DFT results

| compound | symmetry | system | method | remark | result | experimental value |
|---|---|---|---|---|---|---|
| monoclinic V5Pd7 | C2/m | - | DFT-r2SCAN | - | cell parameter a 8.643 Å; unit-cell parameter b 3.811 Å; lattice constant c 10.80 Å; crystal density 9.854 g cm⁻³; avg. NN distance r_NN 2.638 Å; lattice angle β of the conventional cell 108.7 deg | - |
| tetragonal MgTmSn | I4/mmm | - | DFT-PBEsol | - | cell parameter a 4.370 Å; lattice constant c 15.97 Å; crystal density 6.792 g cm⁻³; avg. NN distance r_NN 3.070 Å; shortest nearest-neighbor distance 3.031 Å | a = 4.332, c = 15.718 Å (powder X-ray diffraction) |
| In2BiSe | C2/m | - | DFT-PBEsol | - | cell parameter a 6.038 Å; unit-cell parameter b 6.048 Å; lattice constant c 5.971 Å; crystal density 7.884 g cm⁻³; avg. NN distance r_NN 2.985 Å; mean bond length at the Bi site for 6-fold coordination 3.009 Å | - |
| monoclinic Sr6S5Se | C2/m | Sc replacing Sr (site 1 of 2), 1 in 24 | DFT-r2SCAN | - | cell parameter a 7.396 Å; unit-cell parameter b 12.81 Å; lattice constant c 7.399 Å; average distance from the dopant site to its 6 nearest neighbors 2.782 Å; volume change per atom -2.021 % | - |
| monoclinic SnSi2 | P2/m | - | DFT-r2SCAN | - | cell parameter a 7.129 Å; unit-cell parameter b 4.122 Å; lattice constant c 10.06 Å | - |
| rhombohedral iron chlorine boracite | - | - | DFT-r2SCAN | - | cell parameter a 8.624 Å; lattice constant c 21.00 Å | a = 8.623, c = 21.05 Å (diffraction) |
| HfZr2Pt4Sb4 | Fmm2 | Co substituting for Pt, 1 in 12 | DFT-r2SCAN | - | cell parameter a 8.950 Å; unit-cell parameter b 8.968 Å; lattice constant c 12.52 Å; average distance from the dopant site to its 7 nearest neighbors 2.607 Å; volume change per atom -1.183 % | - |
| tetragonal MnAlSi | I4mm | - | DFT-r2SCAN | - | cell parameter a 2.999 Å; lattice constant c 7.924 Å | - |
| MgCuP | P4/nmm | Si substituting for P, 6.25% Si | DFT-r2SCAN | - | cell parameter a 3.835 Å; lattice constant c 6.125 Å; average distance from the dopant site to its 9 nearest neighbors 2.582 Å; volume change per atom 0.324 % | - |
| orthorhombic CaPdO3 | Cmcm | - | DFT-r2SCAN | - | cell parameter a 3.096 Å; unit-cell parameter b 9.829 Å; lattice constant c 7.367 Å | - |
| tetragonal Co2ZrSi2 | I4/mmm | Pd replacing Co, 1 in 10 | DFT-r2SCAN | - | cell parameter a 3.733 Å; lattice constant c 9.702 Å; average distance from the dopant site to its 4 nearest neighbors 2.340 Å; volume change per atom 1.798 % | - |
| cubic Mn23C6 | Fm-3m | Co replacing Mn (3-fold site), 1 in 23 | DFT-PBEsol | doubtful | cell parameter a 10.23 Å; average distance from the dopant site to its 3 nearest neighbors 2.033 Å; volume change per atom -0.473 % | - |
| orthorhombic Zr5Ti3N4 | Pmm2 | - | DFT-r2SCAN | - | cell parameter a 3.209 Å; unit-cell parameter b 7.378 Å; lattice constant c 7.500 Å | - |
| trigonal NaBa3Ta2O9 | P-3m1 | F replacing O (next to 2 Ta), 1 in 18 | DFT-PBEsol | - | cell parameter a 5.846 Å; lattice constant c 7.323 Å; average distance from the dopant site to its 2 nearest neighbors 2.304 Å; volume change per atom 0.962 % | - |
| rhombohedral tristrontium dibismuthide | R-3c | Sn replacing Bi, 1 in 12 | DFT-r2SCAN | - | cell parameter a 8.616 Å; lattice constant c 21.61 Å; average distance from the dopant site to its 6 nearest neighbors 3.369 Å; volume change per atom -0.171 % | - |
| GaSn2Sb | I-42d | - | DFT-r2SCAN | - | cell parameter a 6.360 Å; lattice constant c 12.79 Å; crystal density 5.508 g cm⁻³; avg. NN distance r_NN 2.707 Å; shortest nearest-neighbor distance 2.651 Å | - |
| NaMoO2 | P-1 | - | DFT-PBEsol | - | cell parameter a 5.753 Å; unit-cell parameter b 5.815 Å; lattice constant c 6.615 Å | - |
| Sc2In3GaN6 | Cm | O substituting for N (site 6 of 6), 1 in 24 | DFT-r2SCAN | - | cell parameter a 10.15 Å; unit-cell parameter b 4.567 Å; lattice constant c 6.427 Å; average distance from the dopant site to its 6 nearest neighbors 2.332 Å; volume change per atom 0.653 % | - |
| rhombohedral VMoMnFeAl | R3m | In replacing Al, 1 in 7 | DFT-r2SCAN | - | cell parameter a 4.095 Å; lattice constant c 13.02 Å; average distance from the dopant site to its 14 nearest neighbors 2.748 Å; volume change per atom 1.370 % | - |
| NbW4Si10 | I4/mmm | As substituting for Si (site 3 of 5), 5% As | DFT-r2SCAN | - | cell parameter a 3.233 Å; lattice constant c 39.46 Å; average distance from the dopant site to its 10 nearest neighbors 2.652 Å; volume change per atom 0.792 % | - |
| trigonal CdHgSSe | P3m1 | - | DFT-r2SCAN | - | cell parameter a 4.269 Å; lattice constant c 6.975 Å; crystal density 6.396 g cm⁻³; avg. NN distance r_NN 2.593 Å; shortest nearest-neighbor distance 2.571 Å | - |
| Ag2CuAsS4 | I-4 | Au substituting for Ag (site 1 of 2), 1 in 8 | DFT-r2SCAN | - | cell parameter a 5.692 Å; lattice constant c 10.34 Å; average distance from the dopant site to its 4 nearest neighbors 2.499 Å; volume change per atom -0.232 % | - |
| orthorhombic AgNbSe3 | Cmcm | - | DFT-r2SCAN | - | cell parameter a 3.546 Å; unit-cell parameter b 14.70 Å; lattice constant c 8.226 Å; crystal density 6.783 g cm⁻³; avg. NN distance r_NN 2.621 Å; shortest nearest-neighbor distance 2.535 Å | - |
| WPd3 | - | slab model of the (100) surface, about 9 Å thick ({0001} on the underlying hexagonal axes) | DFT-PBEsol | - | cell parameter a 4.785 Å; unit-cell parameter b 5.381 Å; avg. NN distance r_NN 2.637 Å; vertical height h between the lowest and highest atoms 6.798 Å | - |
| tetragonal AlPt5P | P4/mmm | - | DFT-r2SCAN | - | cell parameter a 3.917 Å; lattice constant c 6.833 Å; crystal density 16.37 g cm⁻³; avg. NN distance r_NN 2.534 Å; mean bond length at the Al site for 12-fold coordination 2.771 Å | a = 3.898, c = 6.806 Å (tetragonal 1-5-1 layered structure, 300 K, synchrotron powder XRD) |
| orthorhombic AgAsS | Pnma | - | DFT-r2SCAN | - | cell parameter a 12.03 Å; unit-cell parameter b 3.873 Å; lattice constant c 6.039 Å | - |
| tetragonal Mg2Sn5 | P4/mbm | Pb replacing Sn (site 1 of 2), 10% Pb | DFT-r2SCAN | - | cell parameter a 10.50 Å; lattice constant c 3.285 Å; volume change per atom 1.682 % | - |
| rock-salt scandium monoselenide | - | C replacing Se, 1 in 16 | DFT-r2SCAN | - | cell parameter a 5.432 Å; average distance from the dopant site to its 6 nearest neighbors 2.310 Å; volume change per atom -1.578 % | - |
| monoclinic YZn12 | Cm | - | DFT-r2SCAN | - | cell parameter a 10.15 Å; unit-cell parameter b 8.764 Å; lattice constant c 10.12 Å | - |
| Te4O9 | R-3 | Ti substituting for Te (6-fold site), 1 in 8 | r²SCAN+rVV10 | - | cell parameter a 9.355 Å; lattice constant c 13.96 Å; volume change per atom -2.420 % | - |
| monoclinic ZnSc2SnN4 | Pm | - | DFT-PBEsol | - | cell parameter a 5.304 Å; unit-cell parameter b 3.463 Å; lattice constant c 6.010 Å; crystal density 4.964 g cm⁻³; avg. NN distance r_NN 2.051 Å; lattice angle β of the conventional cell 90.06 deg | - |
| trigonal MgLaPt2Al2 | P-3m1 | Mn replacing Mg, 1 in 6 | DFT-r2SCAN | - | cell parameter a 4.373 Å; lattice constant c 7.119 Å; average distance from the dopant site to its 12 nearest neighbors 2.843 Å; volume change per atom -0.593 % | - |